{"compound": "rhombohedral Fr2BaPbF6", "space_group": "R3, rhombohedral", "method": "r²SCAN", "Γ-point frequency of the computational cell's topmost phonon branch [cm-1]": 402.4, "mixing energy relative to FrPbF3 and FrBaF3 in the R3c structure [meV atom⁻¹]": 4.052}
{"compound": "trigonal In2GaP3", "space_group": "P3m1, trigonal", "system": "biaxially strained by -1.5% in the (0001) plane", "method": "vdW-DF2", "cell volume per atom [Å³ per atom]": 25.9}
{"compound": "AlSiCN", "space_group": "P3m1", "system": "-1.5% biaxial strain in the (11-20) plane", "method": "PET-OMAD-S+D3(BJ) (machine-learned potential)", "lattice thermal conductivity (κxx + κyy + κzz)/3 at 300 K [W/m-K]": 329.9, "κ_lat ⊥ c at 300 K [W/m-K]": 368.4, "κL along the c axis at 300 K [W/m-K]": 253.0, "Tr(κL)/3 at 300 K with zero isotopic mass variance [W/m-K]": 342.6}
{"compound": "rhombohedral cadmium(II) sulfide", "space_group": "R3m, rhombohedral", "method": "r²SCAN", "volumetric mass density [g/cm3]": 4.724, "average nearest-neighbour interatomic distance [Å]": 2.545, "length of lattice vector a [Å]": 4.159, "unit-cell parameter c [Å]": 61.03, "mean bond length between the Cd site and its 4 nearest neighbours [Å]": 2.545, "experiment": "CdS (phase not stated): density 4.82 g/cm³ (single crystal, hexagonal, class 6mm)"}
{"compound": "tetragonal Sb4BNAs4", "space_group": "I-4, tetragonal", "method": "MACE-MPA-0 (machine-learned potential)", "lowest zone-centre optic mode frequency (negative when imaginary) [cm-1]": 47.25}
{"compound": "trigonal HfV2S2Se4", "space_group": "P3m1, trigonal", "method": "r²SCAN+rVV10", "net magnetic moment μ [μB/atom]": 0.23}
{"compound": "orthorhombic gallium(III) nitride", "space_group": "Cmc21, orthorhombic", "method": "PBEsol", "compression modulus [GPa]": 188, "experiment": "GaN (wurtzite, P63mc): bulk modulus 195 GPa"}
{"compound": "orthorhombic Mg3Hf2ZrIr3Al3", "space_group": "Imm2, orthorhombic", "method": "PBEsol", "compression modulus [GPa]": 153}
{"compound": "rock-salt magnesium selenide", "system": "uniaxial strain ε = +2.4% along [001]", "method": "r²SCAN", "cell volume per atom [Å³ per atom]": 20.7}
{"compound": "tetragonal palladium monoxide", "space_group": "P42/mmc, tetragonal", "system": "uniaxial strain ε = +1% along [001]", "method": "HSE06", "cell volume per atom [Å³ per atom]": 12.4, "experiment": "unstrained PdO (P42/mmc): volume 12.23 Å³/atom (diffraction)"}
{"compound": "orthorhombic MnAlSn", "space_group": "Pnma, orthorhombic", "system": "biaxially strained by +0.8% in the (001) plane", "method": "PBEsol", "strain-induced change in total energy [meV atom⁻¹]": 1.001, "average in-plane stress (tensile positive) [GPa]": 1.315}
{"compound": "Cd2GeO4", "space_group": "I-42m", "method": "r²SCAN+D3(BJ)-ATM", "remark": "without LO-TO splitting", "highest-frequency Γ mode without LO–TO splitting [cm-1]": 752}
{"compound": "CaSb2SnO6", "space_group": "R3", "method": "MACE-MPA-0 (machine-learned potential)", "lowest zone-centre optic mode frequency (negative when imaginary) [cm-1]": 50.64}
{"compound": "monoclinic BaSrGe4P4", "space_group": "P2/m, monoclinic", "method": "optB88-vdW", "calculated band-gap energy [eV]": 0.00}
{"compound": "trigonal In7Sb2", "space_group": "P-31m, trigonal", "method": "HSE06", "remark": "without LO-TO splitting", "highest-frequency Γ mode without LO–TO splitting [cm-1]": 97}
{"compound": "rhombohedral MgCd4Se5", "space_group": "R3m, rhombohedral", "system": "biaxially strained by -2.4% in the (0001) plane", "method": "HISS", "calculated min. direct gap [eV]": 2.117, "strain-induced change in total energy [meV atom⁻¹]": 9.659, "average in-plane stress (tensile positive) [GPa]": -2.334}
{"compound": "orthorhombic BaCaBeSb2", "space_group": "Cmc21, orthorhombic", "system": "biaxially strained by +1.6% in the (100) plane", "method": "optB86b-vdW", "calculated band-gap energy [eV]": 0.20}
{"compound": "tetragonal BaLi2Se2", "space_group": "I4/mmm, tetragonal", "method": "PBEsol", "C13 [GPa]": 24.42, "C33 [GPa]": 71.69, "C44 [GPa]": 21.60, "Poisson's ratio (Voigt–Reuss–Hill average)": 0.248, "longitudinal sound velocity vl (polycrystalline) [km s⁻¹]": 4.011, "transverse elastic wave velocity in the polycrystal [km s⁻¹]": 2.320}
{"compound": "BaIn2AgZn", "space_group": "I4mm", "method": "optPBE-vdW", "remark": "without LO-TO splitting", "highest-frequency Γ mode without LO–TO splitting [cm-1]": 145}
{"compound": "SnPbGe2", "space_group": "Pmc21", "system": "-0.8% biaxial strain in the (001) plane", "method": "PET-OMAD-S (machine-learned potential)", "strain-induced change in total energy [meV atom⁻¹]": 1.040, "average in-plane stress (tensile positive) [GPa]": -0.697}
{"compound": "SiCN2", "space_group": "Pmn21", "method": "r²SCAN", "calculated band-gap energy [eV]": 1.96}
{"compound": "cubic WMnFeAl", "space_group": "F-43m, cubic", "system": "biaxially strained by -1% in the (001) plane", "method": "r²SCAN", "lowest zone-centre optic mode frequency (negative when imaginary) [cm-1]": 194.9}
{"compound": "rhombohedral HgZn3SeTe3", "space_group": "R3m, rhombohedral", "method": "Stillinger-Weber (force field)", "cell volume per atom [Å³ per atom]": 28.0}
{"compound": "hexagonal CaZrSe2", "space_group": "P63/mmc, hexagonal", "method": "MS1", "calculated band-gap energy [eV]": 0.24}
{"compound": "hexagonal NbPdGe", "space_group": "P-6m2, hexagonal", "method": "HSE06", "calculated band-gap energy [eV]": 0.00}
{"compound": "orthorhombic IrPtAl2", "space_group": "Cmme, orthorhombic", "method": "r²SCAN", "average DOS within approximately ±0.2 eV of the Fermi level [states/eV per atom]": 0.434}
{"compound": "trigonal K2PbSnSb2", "space_group": "P3m1, trigonal", "system": "cell parameters taken from K2PbSnAs2", "method": "PET-OMat-S (machine-learned potential)", "remark": "without LO-TO splitting", "highest-frequency Γ mode without LO–TO splitting [cm-1]": 182}
{"compound": "orthorhombic cobalt monosilicide", "space_group": "Pnma, orthorhombic", "system": "biaxially strained by -2.4% in the (001) plane", "method": "MACE-MPA-0 (machine-learned potential)", "strain-induced change in total energy [meV atom⁻¹]": 13.19, "average in-plane stress (tensile positive) [GPa]": -7.892}
{"compound": "tetragonal Ag4CuSi", "space_group": "P4/mmm, tetragonal", "method": "HISS", "cell volume per atom [Å³ per atom]": 18.6}
{"compound": "rhombohedral Cd3Hg2S5", "space_group": "R3m, rhombohedral", "system": "uniaxial strain ε = -1% along [0001]", "method": "r²SCAN", "cell volume per atom [Å³ per atom]": 25.5}
{"compound": "trigonal diiron silicide", "space_group": "P-3m1, trigonal", "system": "biaxially strained by +1% in the (0001) plane", "method": "SevenNet-l3i5 (machine-learned potential)", "remark": "without LO-TO splitting", "highest-frequency Γ mode without LO–TO splitting [cm-1]": 341}
{"compound": "NaBrF2", "space_group": "P63/mmc", "method": "LDA", "CBM effective mass [m0]": 0.75}